Calculated properties

Crystal, Space group, Case, Functional, V/N [Å3/atom], experiment
Te, "Pm-3m, cubic", +2% biaxial strain in the (001) plane, rSCAN, 33.3, unstrained Te (P3221): volume 33.77 Å³/atom (diffraction)